Crystal	Space group	Case	Method	Volume [Å³ per atom]	experiment
GeO6Si2	C222	biaxially strained by +1% in the (100) plane	PET-OMat-S (machine-learned potential)	15.0	-
MoO6W	P2_1	biaxially strained by -2% in the (001) plane	DFT-PBEsol	13.7	-
Co3Ni2Si10	R-3m	biaxially strained by -3% in the (11-20) plane	DFT (LDA)	12.0	-
PdCoSi2	P4/mmm	-	DFT-PBE	12.5	-
FeIrP	Amm2	biaxially strained by -2% in the (001) plane	PET-OMat-S (machine-learned potential)	12.6	-
Al3As3Ga2P2	R3m	-	MACE-MPA-0+D3(BJ) (machine-learned potential)	21.7	-
B3InN4	P-6m2	-	rev-vdW-DF2	12.1	-
N3Sc2Y	Immm	under 6 GPa pressure	PET-OMAD-S (machine-learned potential)	11.9	-
LaO3Y	P3m1	-	DFT-PBE	15.3	-
CaIn2Si2	P4mm	biaxially strained by +1% in the (001) plane	DFT-PBEsol	27.4	-
zinc-blende NNb	-	-	SevenNet-l3i5 (machine-learned potential)	13.7	NNb (Fm-3m): volume = 10.47 Å³/atom (diffraction)
SnGeSi6	Pm	-	MACE-MPA-0 (machine-learned potential)	22.5	-